| formula | symmetry | case | measured | functional | remark | result |
|---|---|---|---|---|---|---|
| MgPb | Pmma | - | - | DFT (LDA) | doubtful: the k-mesh, or the interpolation on it, may be too coarse | density of states N(E) averaged over approximately EF ± 0.2 eV 0.382 states/eV per atom |
| monoclinic Bi3SbTe6 | Cm | 2D sheet, 2-layer stack | - | r2SCAN+D3(BJ) | - | average electron effective mass 0.11 m₀ |
| O3-potassium chromium disulfide | - | - | - | MACE-MPA-0 (machine-learned potential) | - | formation energy -0.94 eV per atom |
| MnP-type palladium monosilicide | Pnma | (0 1 0) facet, 3.4 Å thick film | - | DFT (PBE) | - | WF 4.51 eV |
| orthorhombic WTa | Cmme | (1 1 0) facet, 6.6 Å thick film | - | DFT (PBEsol) | - | density of states N(E) averaged over approximately EF ± 0.2 eV 1.148 states/eV per atom |
| trigonal AgAlS2 (silver aluminum sulfide) | P3m1 | substitutional Cd on the Al site, site fraction 1/9 | undoped AgAlS2 (I-42d): band gap 3.13 eV (single crystal, room-temperature gap) | r2SCAN+D3(BJ)-ATM | - | computed widest band gap in the vicinity of the Fermi level 1.834 eV; computed energy of the lowest unoccupied state relative to the highest occupied state 0.000 eV |
| tetragonal TiHfPb2O6 | I4/m | - | - | DFT (PBEsol) | - | highest Gamma-point phonon wavenumber of the calculated cell 795.8 cm-1 |
| orthorhombic PbAu2P2 | Cmcm | neutral P vacancy, supercell of 30 atoms | - | DFT (PBEsol) | - | density of states N(E) averaged over approximately EF ± 0.4 eV 0.309 states/eV per atom |